When a neutral Bi antisite on the Br site in a sheet of Bi1 Br1 Se1 (36 atoms/cell) is calculated with r²SCAN (remark: doubtful: differences from other cells or methods may come from unequal k-meshes, smearings or other settings), the max. atomic spin moment m$_s$ is 0.991 μB. When a substitutional vanadium impurity at the Si site in scheelite-type ZrSiO$_4$ (substituted fraction x = 1/4) is calculated with GAM (remark: doubtful), the calculated largest eigenvalue gap in the neighborhood of the Fermi level is 2.016 eV. When undoped ZrSiO4 (I41/amd) is measured, the band gap is 7.1 eV (estimate from synchrotron-excited luminescence spectra). We ran r²SCAN on a neutral vacancy on the As sublattice in cubic As1 Se3 Y4 (Pm$\bar{3}$m) (32-atom host supercell, chemical potentials taken from the elemental phases) and found that its E$_{form}$ is 4.2 eV. We ran rev-vdW-DF2 on a tetragonal Pd2 Pt3(110) slab (I4/mmm) (film thickness 5.8 Å) and found that its work function Φ is 5.7 eV. We ran r²SCAN on Mo substituting for Cr in CrCo2Ga (Fm-3m) (1 in 8) and found that its near-Fermi-level density of states (DOS, window half-width ≈ 0.4 eV) is 0.684 states/eV per atom, its spin polarization near the Fermi level is 63.14 %, its cell spin magnetic moment is 24.41 μB and its max. atomic spin moment m$_s$ is 1.859 μB. We ran PBEsol+SOC on a tetragonal Ce1 H1 Ru1 Si1(100) slab (P4/nmm) (film thickness 8.3 Å) and found that its net magnetization is 0.1 μB per atom. When a substitutional As impurity at the Se site in trigonal S2 Se1 Zn3 (P3m1) (substituted fraction x = 1/4) is calculated with PBEsol, the energy of substitution is 1.9 eV. When a (100)-oriented slab of Au2 Sc2 Zn3 (film thickness ~9 Å, plane indexed on the ordered lattice, Cu replacing the outermost Au atoms) is calculated with vdW-DF-C09, the work function Φ is 3.2 eV. We ran r²SCAN on the (100) surface of CaAuBiSe3 (P21/m) (15.1 Å film) (remark: doubtful: it includes the strain energy of another functional's geometry) and found that its E$_{surf}$ is 0.4 J/m². We ran r²SCAN on Pb substituting for Ra in RaPo (Fm-3m) (1 in 16) and found that its cell parameter a is 7.358 angstrom, its average bond length at the dopant site (6 nearest neighbors) is 3.528 angstrom and its relative change in volume per atom is -1.690 %. When a hexagonal Gd$_2$O$_2$S(10$\bar{1}$1) slab (film thickness 8.9 Å) is calculated with r²SCAN, the VBM depth below vacuum is 2.1 eV. When orthorhombic Ti1 V3 (Cmcm) is calculated with PBEsol, the formation energy per atom is 0.1 eV per atom. We ran HISS on rhombohedral Mg2 Se1 Te1 (R$\bar{3}$m) and found that its calculated E$_g$^dir is 2.515 eV. When a substitutional Zn impurity at the Ga site (4-fold site) in orthorhombic Ga3 La2 Pd4 Si1 (C222) (substituted fraction x = 1/9) is calculated with r²SCAN, the energy of substitution is 0.3 eV. When Bi substituting for Ni in L12 PtNi3 (Pm-3m) (1 in 24) is calculated with r²SCAN, the near-Fermi-level density of states (DOS, window half-width ≈ 0.4 eV) is 1.108 states/eV per atom, the spin polarization near the Fermi level is -71.71 % and the max. atomic spin moment m$_s$ is 0.947 μB. We ran AM05 on Cd2Hg2STe3 (R3m) and found that its calculated energy gap between occupied and unoccupied states is 0.000 eV. We ran r2SCAN+SOC on Sc3CuAl2 (P4/mmm) and found that its near-Fermi-level density of states (DOS, window half-width ≈ 0.4 eV) is 0.614 states/eV per atom. We ran PET-OMAD-S (machine-learned potential) on an orthorhombic Sc1 Zr7(100) slab (Immm) (film thickness 7.8 Å) and found that its E$_{surf}$ is 1.8 J/m². When a neutral vacancy on the N sublattice in hexagonal Ca2 I1 N1 (P6$_3$/mmc) (32 atoms/cell) is calculated with r²SCAN (remark: doubtful: the moment doesn't fit the electron count, so bands are partly filled on this k-mesh), the cell spin magnetic moment is 0.872 μB and the max. atomic spin moment m$_s$ is 0.033 μB. When the (101) surface of Ru4CuAl5 (P4/m) (11.0 Å film) is calculated with PBEsol, the near-Fermi-level density of states (DOS, window half-width ≈ 0.2 eV) is 0.463 states/eV per atom. We ran r²SCAN on a (0001)-oriented slab of In3 Pt2 (t ≈ 11 Å, outermost In atoms replaced with Sn) and found that its work function Φ is 4.4 eV. We ran HSE12s on the (001) surface of Y2FeC2 (C2/m) (16.9 Å film) and found that its net magnetization is 0.4 μB per atom. When a substitutional Pt impurity at the Sc site in wolframite-type ScTaO$_4$ (substituted fraction x = 1/4) is calculated with PBEsol, the cell spin magnetic moment is 0.969 μB and the max. atomic spin moment m$_s$ is 0.473 μB. We ran r²SCAN on S substituting for O in La2Cd2PSbO2 (P4mm) (1 in 8) and found that its cell parameter a is 4.316 angstrom, its unit-cell parameter c is 9.528 angstrom, its average bond length at the dopant site (4 nearest neighbors) is 2.682 angstrom and its relative change in volume per atom is 3.104 %.